W-Ni compound WNi (space group No. 123) / GGA-PBE / formation enthalpy 0.1 eV/atom
Pb<sub>2</sub>HfZrO<sub>6</sub> (lead hafnium zirconium oxide) (space group No. 87) / GGA-PBEsol / computed minimum direct band gap 2.224 eV
Ga<sub>5</sub>AlN<sub>5</sub>P (space group No. 156) / PET-OMAD-S (machine-learned potential) / bulk modulus B<sub>0</sub> 155 GPa
GeSi3O8 (space group P3), at 1.5 GPa / GGA-PBEsol / directional harmonic mean hole mass ⟨1/m<sub>h</sub>*⟩⁻¹ 1.907 mₑ
Co-Fe compound CoFe (space group No. 11) / r2SCAN meta-GGA / DOS near E<sub>F</sub> (about ±0.2 eV) 0.570 states/eV per atom / ⟨v<sub>F</sub>⟩ 4.691 10⁵ m/s / spin polarisation of the electronic states near the Fermi level -53.84 % / largest local magnetic moment (spin contribution) 2.780 Bohr magnetons [experimental value: CoFe (Pm-3m): ordered moment = 2.9 μB (for Fe)]
Fe8PtNi3 (space group P-3m1) / SevenNet-0 (machine-learned potential) / volume per atom 12 Å³ per atom
TaNb<sub>2</sub>N<sub>3</sub> (tantalum niobium nitride) (space group No. 187) / PET-OMat-S (machine-learned potential) / volume per atom 11 Å³ per atom
CuMnF<sub>4</sub> (copper manganese fluoride) (space group No. 65) / PBE+U / cell parameter a 6.716 Å / b lattice parameter 6.816 Å / c-axis lattice parameter 3.308 Å
WMoS<sub>2</sub>Se<sub>2</sub>, nanosheet, +1.5% in-plane biaxial strain / GGA-PBEsol (remark: without LO-TO splitting) / ω<sub>max</sub>(Γ) 404 1/cm
Ga4SeS3 (space group P3m1), +2.4% uniaxial strain along [1-100] / PET-OMat-S+D3(BJ) (machine-learned potential) / elastic strain energy 3.858 meV per atom / σ<sub>uniaxial</sub> (tensile > 0) 2.251 GPa
Li-Co-Ga compound LiCoGa<sub>2</sub> (space group No. 225) / GGA-PBEsol / bulk modulus B<sub>0</sub> 120 GPa
PbHg<sub>2</sub>I<sub>6</sub> (lead mercury iodide) (space group No. 160) / r2SCAN+D3(BJ) / computed minimum direct band gap 1.633 eV
Fe-Mn-Pd-Ni compound FeMnPdNi (space group No. 47) / GGA-PBE / volume per atom 13 Å³ per atom
InAlSb<sub>2</sub> (indium aluminum antimonide) (space group No. 38), shear strain of +3% between the [100] and [010] directions / r2SCAN meta-GGA / DOS near E<sub>F</sub> (about ±0.2 eV) 0.420 states/eV per atom / stress in shear 0.806 GPa
In<sub>4</sub>Ga<sub>2</sub>Se<sub>5</sub>S, nanosheet, -1.5% in-plane biaxial strain / GGA-PBEsol / average distance from each atom to its closest neighbor 2.497 Å / z<sub>max</sub> − z<sub>min</sub> of the atomic positions 5.386 Å / minimum distance from In to its nearest neighbors 2.517 Å / maximum first-shell bond length around indium 2.757 Å
Cd<sub>2</sub>In<sub>2</sub>O<sub>5</sub> (cadmium indium oxide) (space group No. 164), at 4 gigapascals / vdW-DF2 (remark: doubtful: the gap is so narrow that the bands may be crossed or inverted) / computed minimum direct band gap 0.400 eV
AlBN<sub>2</sub> (space group No. 115), under biaxial strain of -2.4% in the (001) plane / DFT-LDA / cell parameter a 2.710 Å / c-axis lattice parameter 4.165 Å / D<sub>calc</sub> 3.572 g/cm3 / average distance from each atom to its closest neighbor 1.661 Å / minimum distance from Al to its nearest neighbors 1.821 Å / maximum first-shell bond length around aluminum 1.821 Å
In<sub>2</sub>GaAlO<sub>6</sub> (indium gallium aluminum oxide) (space group No. 8), under biaxial strain of -3.6% in the (100) plane / DFT-LDA / CBM effective mass 0.24 mₑ
rocksalt ZrC (space group No. 225) / GGA-PBEsol / elastic constant C<sub>44</sub> 156.4 GPa / ν (Hill average) 0.208 / polycrystalline longitudinal elastic wave velocity v<sub>l</sub> 8.319 km s⁻¹ / v<sub>t</sub> (polycrystal) 5.051 km s⁻¹ / Debye temperature from elastic constants 711.3 K [experimental value: C44 = 159.3 GPa (single crystal, 298 K, carbon-deficient, ZrC0.89 to ZrC0.94), Poisson's ratio = 0.2 (single crystal, 298 K), longitudinal speed of sound = 8.24 km/s (298 K), Debye temperature = 699 K (experimental value quoted from Chang)]
Pb<sub>4</sub>Ge<sub>5</sub>C (space group No. 160) / GGA-PBEsol / volume per atom 28 Å³ per atom
Zr3Cr3Si5Sn (space group Immm) / GGA-PBE / largest local magnetic moment (spin contribution) 0.000 Bohr magnetons
α-MnS, at 6 gigapascals / HSEsol (remark: not the ground state) / computed bandgap 0.0 eV
PdGe (space group P63/mmc) / GGA-PBE / DOS near E<sub>F</sub> (about ±0.2 eV) 0.553 states/eV per atom
Ru-Ir compound RuIr (space group No. 221) / GGA-PBE (remark: doubtful) / ΔE (vs. P4/mmm phase) 632.9 meV per atom
ScAs (scandium arsenide) (space group No. 225), with the lattice vectors of YAs / SevenNet-0 (machine-learned potential) / modulus of rigidity (Hill average) 15.20 GPa / Hill-averaged Young's modulus 39.00 GPa / elastic constant C<sub>11</sub> 38.71 GPa / elastic constant C<sub>12</sub> 25.57 GPa / elastic constant C<sub>44</sub> 26.36 GPa / ν (Hill average) 0.283
CdHgTe2 (space group P-6m2), at 2 GPa / revTPSS / ⟨v<sub>F</sub>⟩ 3.371 10⁵ m/s
HgZn<sub>5</sub>S<sub>6</sub> (mercury zinc sulfide) (space group No. 156) / PET-OMat-S (machine-learned potential) / elastic constant C<sub>44</sub> 26.98 GPa / ν (Hill average) 0.300 / polycrystalline longitudinal elastic wave velocity v<sub>l</sub> 4.735 km s⁻¹ / v<sub>t</sub> (polycrystal) 2.529 km s⁻¹ / Debye temperature from elastic constants 303.8 K
Fe-Al compound FeAl (space group No. 221), under biaxial strain of +1.6% in the (001) plane, other dimensions fixed / GGA-PBEsol / magnetic moment per atom 0.4 μB per atom
WTiV<sub>2</sub>O<sub>8</sub> (tungsten titanium vanadium oxide) (space group No. 12), uniaxial strain ε = +3% along [100] / GGA-PBE / cell parameter a 9.651 Å / b lattice parameter 5.839 Å / c-axis lattice parameter 4.594 Å / D<sub>calc</sub> 5.923 g/cm3 / average distance from each atom to its closest neighbor 1.959 Å / minimum distance from V to its nearest neighbors 1.954 Å
Li<sub>2</sub>MnF<sub>4</sub> (lithium manganese fluoride) (space group No. 65), under biaxial strain of -2% in the (001) plane / GGA-PBEsol / volume per atom 11 Å³ per atom
TiWGe<sub>2</sub>Si<sub>2</sub> (space group No. 5) / GGA-PBEsol / average nearest-neighbor distance at the 14-coordinate W site 2.856 Å
MgGe<sub>2</sub>O<sub>3</sub>, nanosheet / DFT-LDA / ionization energy 4.9 eV